## (010) PdNaKS₂ surface (Cmc2₁), 22.0 Å slab
r2SCAN-L results
remark: doubtful: it includes the strain energy of another functional's geometry
surface formation energy: 0.56 J m-2

## In₂TeS, point defect F_{S} in a sheet, 1 in every 9 substituted
HSE12 results
remark: doubtful
work function: 4.60 eV

## (112̄0) AuSrP surface (P6̄m2), 8.6 Å slab
HSE06 results
calculated Eg^dir: 0.863 eV

## SrCuMnTe3 (P21/m), (010) surface, 8.3 Å film
PBEsol results
total magnetic moment per atom: 0.67 μB/atom

## Ti4IrCo (P4/mmm), (110) surface, 8.5 Å film
r2SCAN+rVV10 results
DOS within ~0.2 eV of EF: 0.801 states/eV per atom
spin polarization near the Fermi level: 7.84 %
maximum local spin moment: 1.377 μB

## AlIn₆As₄Sb₃ (R3m), neutral point defect v_{As} (site 1 of 4), supercell of 42 atoms
r²SCAN results
mean radial shift ⟨Δr⟩ of the defect's first neighbours (negative if inward): -0.378 Å
displacement d_max of the most displaced host atom: 1.076 Å

## alpha-copper gallium oxide, point defect Nb_{Ga}, x_Nb = 25%
r²SCAN results
remark: doubtful: the moment doesn't fit the electron count, so bands are partly filled on this k-mesh
calculated largest energy gap near the Fermi level: 1.099 eV
calculated HOMO-LUMO gap: 0.000 eV
lab value: undoped CuGaO2 (R-3m): band gap 2.55 eV (powder, optical absorption)

## Ni₂Co₂Pd₂Si₃ (Amm2)
r²SCAN results
remark: doubtful: a missing or small moment may come from starting with too little spin, or none
density: 8.235 g/cm^3
mean nearest-neighbour (NN) spacing: 2.291 Å
a-axis lattice constant: 3.522 Å
b lattice parameter: 10.01 Å
c lattice constant: 6.090 Å

## NiScMg (P4/mmm)
SevenNet-0 (machine-learned potential) results
remark: doubtful: it relaxed to a cell whose proportions differ from the given one's by over 8%
polycrystalline shear modulus in the Voigt-Reuss-Hill approximation: 23.66 GPa
VRH-averaged elastic modulus E: 63.82 GPa
C11: 97.83 GPa
C12: 46.72 GPa
C13: 62.80 GPa
C33: 93.50 GPa

## ZrFe10Si2 (C2/m), Sn substituting for Si, 1 in 4
r²SCAN results
DOS within ~0.4 eV of EF: 0.552 states/eV per atom
spin polarization near the Fermi level: -23.58 %
total spin moment ms of the cell: 47.9 μB
maximum local spin moment: 2.899 μB

## CoRuMg₂Sb₂ (C2/c), neutral point defect v_{Co}, 24-atom cell, chemical potentials of the pure elements
SOGGA results
remark: doubtful: it includes the strain energy of another functional's geometry
formation energy: 0.26 eV

## Pd3CuGa2 (Ibam)
r²SCAN results
DOS within ~0.4 eV of EF: 0.251 states/eV per atom

## MnCd₄Se₄Te (I4̄), neutral point defect Te_{Se}, supercell of 30 atoms
HSE06 results
mean radial shift ⟨Δr⟩ of the defect's first neighbours (negative if inward): 0.139 Å
displacement d_max of the most displaced host atom: 0.178 Å

## (110) Pd₃Hf₅ surface (P4/mmm), 9.1 Å slab
r²SCAN results
surface formation energy: 1.84 J m-2

## (001) ZnAg₂F₅ surface (Cmcm), 15.9 Å slab
SevenNet-l3i5 (machine-learned potential) results
surface formation energy: 0.15 J m-2

## Ga₂AuPt, (110) film, thickness: approx. 9 Å, indexing: ordered cell
MS1 results
DOS within ~0.2 eV of EF: 0.314 states/eV per atom

## rock-salt SnSe (Fm-3m)
HSE06 results
remark: doubtful: the k-points may have missed a band edge, or a crossing of bands
calculated HOMO-LUMO gap: 0.032 eV

## Ni₉La₂Sr (R3̄m)
PBEsol results
DOS within ~0.4 eV of EF: 0.951 states/eV per atom
spin polarization near the Fermi level: -14.34 %
maximum local spin moment: 0.216 μB

## (010) Ti₂HfMg₃N₆ surface (C2/m), 9.2 Å slab
optB88-vdW results
remark: doubtful: it includes the strain energy of another functional's geometry
surface formation energy: 2.62 J m-2

## (112̄0) Hg₃CdS₂Te₂ surface (R3m), 10.9 Å slab
r²SCAN results
ionisation energy: 5.46 eV

## PtSi2 (Pnnm)
LDA results
DOS within ~0.2 eV of EF: 0.342 states/eV per atom

## CaWO4 (P2/c)
HSE12+SOC results
calculated Eg^dir: 5.785 eV

## alpha-potassium octahydrotriborate, Zn substitutional on B (4-fold site), 8.33% Zn
LDA results
total spin moment ms of the cell: 1 μB
maximum local spin moment: 0.379 μB

## (111) Mg₂Ca₆O surface (Fm3̄m), 5.8 Å slab
HISS results
work function: 3.33 eV

## AlGa₂N₃ (P31m), point defect Si_{Ga} (site 1 of 2), 1 in every 12 substituted
vdW-DF2 results
remark: doubtful: it includes the strain energy of another functional's geometry
substitutional energy: 0.36 eV

## In₂Ti₅ (C2/m), point defect Ga_{In}, 1 in every 8 substituted
r2SCAN+D3(BJ)+SOC results
remark: doubtful: it includes the strain energy of another functional's geometry
substitutional energy: -0.51 eV

## CdSnSCl2 (Cmcm), sheet, 1 layer
HSE12s results
electron affinity (EA): 2.84 eV

## NiAl3 (Pnma), Hg substituting for Al (3-fold site), 1 in 24
HSE06 results
DOS within ~0.4 eV of EF: 0.247 states/eV per atom

## AlInScAg (Pmmm)
r²SCAN results
DOS within ~0.4 eV of EF: 0.492 states/eV per atom

## Pt₃Hf₂S₇Se₃ (Cm), sheet, 2-layer stack
optB88-vdW results
calculated Eg^dir: 0.841 eV

## Zr₃HfO₈ (I4̄2m), neutral point defect Zr_{Hf}, supercell of 48 atoms
LAK results
calculated largest energy gap near the Fermi level: 4.807 eV
calculated HOMO-LUMO gap: 4.807 eV

## Fe₂O₃ (ferric oxide) (R3̄c)
r²SCAN results
remark: doubtful
spin polarization near the Fermi level: -97.53 %